With r2SCAN meta-GGA, we obtain for RuPS (space group P21/c) a density of 6.04 g/cm³, an energy above competing phases of 44 meV/atom and a cohesive energy of 4.90 eV/atom. As measured, RuPS (P21/c) has a density of 6.04 g/cm³ (arsenopyrite type, 298 K, X-ray density).

Calculations on rhombohedral KPt₃BiS₂ (space group R3̄m, no. 166) with r²SCAN+rVV10 yield an energy of formation of -0.41 eV/atom.

With HSEsol, we obtain for cubic rubidium antimonide (space group Fm3̄m, no. 225) a calculated band gap of 1.16 eV. As measured, it has a band gap of 1.0 eV (cubic, Li3Bi type, p-type).

With DFT (PBE), we obtain for orthorhombic LuNiAl₂ (space group Cmcm, no. 63) an energy of formation of -0.64 eV/atom.

Calculations on orthorhombic KAuTe (space group Pmma, no. 51) with rev-vdW-DF2 yield a volume of 35.6 Å³/atom. Experimentally, KAuTe (P63/mmc) has a volume of 30.36 Å³/atom (diffraction).

With DFT (PBE), we obtain for monoclinic Ca₂YSbO₆ (space group P2₁/c, no. 14) a net moment of 0.00 μB/atom.

With DFT (PBE), we obtain for trigonal Rb₃GdV₂O₈ (space group P3̄m1, no. 164) a net moment of 0.00 μB/atom.

With r²SCAN+rVV10, we obtain for hexagonal K₃VCl₅ (space group P6₃/mcm, no. 193) an energy of formation of -2.08 eV/atom.